DFT results

TaCrN2 (P3m1), spin-paired calculation by WC -> electronic density of states near the Fermi level (within about 0.4 eV) 0.634 states/eV per atom
hcp Al (P63/mmc) by EAM (force field) -> average volume per atom 16.8 Å3/atom; vs expt.: Al (Fm-3m): volume 16.60 Å³/atom (diffraction)